Calculated properties

formula; symmetry; case; method; remark; mean atomic volume [Å³/atom]; experiment
Mg2Cd2S3Se; Cm; -; r2SCAN meta-GGA; -; 24.9; -
ZnSe (zinc selenide); -; at 1 GPa; MACE-MPA-0+D3(BJ) (machine-learned potential); -; 22.5; ZnSe (F-43m) at ambient pressure: volume = 22.55 Å³/atom (diffraction)
LuNbS4 (lutetium niobium sulfide); C2/c; -; B3LYP+SOC; -; 22.0; -
InAl5N6 (indium aluminum nitride); P31m; -; PET-OMAD-S (machine-learned potential); -; 11.2; -
intermetallic Ti3TaAl4; C2; -; r2SCAN meta-GGA; -; 16.3; -
Nb4Rh4Sn3Sb (niobium rhodium tin antimonide); P-43m; -0.5% isotropic strain within the (111) plane; HSE06 hybrid DFT; -; 19.2; -
HfSnO4; I41/a; -; vdW-DF-cx; -; 11.5; -
RbLiZnS2 (rubidium lithium zinc sulfide); C2/c; -; r2SCAN meta-GGA; -; 22.3; -
Be2ZnCdSe4 (beryllium zinc cadmium selenide); Pc; -; DFT (PBEsol); -; 20.5; -
intermetallic WZnAl2; I-4m2; +1% isotropic strain within the (001) plane; SOGGA; -; 14.6; -
1T-TiSe2; -; -; r²SCAN+D3(BJ); -; 21.8; volume = 21.80 Å³/atom (diffraction)
Ba6AlGaO10 (barium aluminum gallium oxide); I-42m; -; r2SCAN meta-GGA; -; 17.1; -
rutile SnO2; P42/mnm; -; PET-OMAD-S (machine-learned potential); -; 12.2; volume = 11.92 Å³/atom (diffraction)
Rb2TeS2; Cmc21; -; r2SCAN meta-GGA; -; 33.0; -
Hf2GaN (hafnium gallium nitride); R3m; at 10 GPa; DFT (PBEsol); -; 14.4; -
Fe6Sn3Si2Ge; Immm; -; DFT (PBEsol); -; 12.8; -
AgBiOSe; P4/nmm; -1.5% isotropic strain within the (110) plane; SevenNet-l3i5+D3(BJ) (machine-learned potential); -; 18.4; -
intermetallic Li3Ga; Fm-3m; -; rMS-RPBEl; -; 16.6; -
V6Mo3MnCr2; Cmmm; +2.4% uniaxial strain along [010]; r2SCAN meta-GGA; -; 13.2; -
InGa2P2Sb; Imm2; under uniaxial strain of -0.75% in the [010] direction; HSE06 hybrid DFT; -; 24.7; -
SeS2; C2; under uniaxial strain of +0.5% in the [010] direction; BEEF-vdW; doubtful: it relaxed to a cell whose proportions differ from the given one's by over 8%; 32.2; -
Pb4CdSe2Te3; R3m; -; r2SCAN meta-GGA; -; 31.2; -
CaS3 (calcium sulfide); Aea2; -1.5% isotropic strain within the (001) plane; r2SCAN meta-GGA; -; 22.1; -
ScMo2B6 (scandium molybdenum boride); P6/mmm; -; DFT (PBEsol); -; 8.8; -
SnGePAs; R3m; -; N12; -; 24.1; -
Zr5VC2N4; P-6m2; -; PET-OMAD-S (machine-learned potential); -; 11.5; -
Ti3Sn; Cmcm; -; DFT-LDA; -; 16.8; -
SrInCuS3 (strontium indium copper sulfide); Cmcm; -; DFT-LDA; -; 19.5; -
Ru3P2 (ruthenium phosphide); P-3m1; -; MACE-MPA-0 (machine-learned potential); -; 13.9; -
intermetallic Gd2MnCo2; Immm; -; MACE-MPA-0 (machine-learned potential); -; 18.6; -
Mn4CP; I422; -; r2SCAN meta-GGA; -; 11.0; -
RbLiWO4 (rubidium lithium tungsten oxide); I-4; -; r²SCAN+D3(BJ)-ATM; -; 18.3; -